First-principles data

SnGeSi3 in C2/m / r²SCAN / calculated band gap Eg: 0.52 eV
La2BiO2 in I4/mmm / HSE / calculated band gap Eg: 0.00 eV
Ru3Pt5 in Cmmm, on the lattice of Ru3Ni5 / GGA-PBEsol / calculated band gap Eg: 0.00 eV
NiAgSn6 in R-3 / DFT-LDA / calculated band gap Eg: 0.00 eV
RuSrBa2Se6 in R-3 / GGA-PBEsol / calculated band gap Eg: 0.00 eV
Au5CaSi2 in Immm, uniaxial ε_[010] = +1%, ε⊥ = 0 / HSE / calculated band gap Eg: 0.00 eV
SrBaCl4 in P4/mmm / GW (G0W0 from HSE06) / calculated band gap Eg: 7.98 eV
CsSbTe2 in R3m, [0001], [11-20] shear strain component = +3.6% / HSE / calculated band gap Eg: 1.08 eV
AuFe8 in Immm, treated as non-magnetic / HSE / calculated band gap Eg: 0.00 eV
Cd4As3P5 in P1 / revM06 / calculated band gap Eg: 3.27 eV
C6Cl4S6Os2 in C2/m, at 2 gigapascals / DSH / calculated band gap Eg: 3.49 eV
Y4STe5 in C2/m / HISS (remark: doubtful) / calculated band gap Eg: 0.47 eV
GaTaO2 in R-3m, keeping the VGaO2 lattice / r²SCAN+rVV10 / calculated band gap Eg: 0.00 eV
C4H10N12O8 in C2/c, at 1.5 gigapascals / r²SCAN+D3(BJ) / calculated band gap Eg: 3.30 eV
K2CdCl2Br2 in I4/mmm / HSE / calculated band gap Eg: 4.08 eV
AgCu5 in R32, on the lattice of RhCu5 / HSE / calculated band gap Eg: 0.00 eV
PtAg3 in Pm-3m, at 12 GPa / HSE / calculated band gap Eg: 0.00 eV
Ga3AlSi4O14 in P1 / HSE12s / calculated band gap Eg: 6.56 eV
Al2Sc2YN5 in C2/m, -0.5% isotropic strain within the (001) plane / DFT-LDA / calculated band gap Eg: 0.63 eV
YLuO3 in Pnma, -1.5% biaxial strain in the (100) plane / HSE / calculated band gap Eg: 6.27 eV
Ta2SiSeTe in P3m1 / GGA-PBEsol / calculated band gap Eg: 0.00 eV
La4O3 in I4/mmm, -1% isotropic strain within the (001) plane / TPSS / calculated band gap Eg: 0.00 eV
CaSeF in C2/m / GGA-PBEsol / calculated band gap Eg: 2.25 eV
Al3Co3Nb2 in P4mm, uniaxial strain ∥ [110]: +1.5% / AM05 / calculated band gap Eg: 0.00 eV
Mg3Ga2O6 in R3m / HSE / calculated band gap Eg: 4.22 eV
face-centered cubic Ar / TASK / calculated band gap Eg: 13.19 eV [measured: band gap = 14.2 eV (exciton series limit in absorption and reflection)]
TiSrBaS4 in I4mm, keeping the BaSrZrS4 lattice / HSE / calculated band gap Eg: 0.75 eV
Sn2TaS6 in R-3 / rMGGAC / calculated band gap Eg: 0.00 eV
Nb2TaSe6H3 in Cc / B1WC / calculated band gap Eg: 2.29 eV
Te2PtS6 in C2/m, uniaxial strain ∥ [010]: +1.5% / optPBE-vdW / calculated band gap Eg: 0.54 eV
Co4Sc5Sb in P4/mmm / vdW-DF-cx / calculated band gap Eg: 0.00 eV
LaLuAl2O6 in P4/mmm, at 3 GPa / vdW-DF2 / calculated band gap Eg: 3.38 eV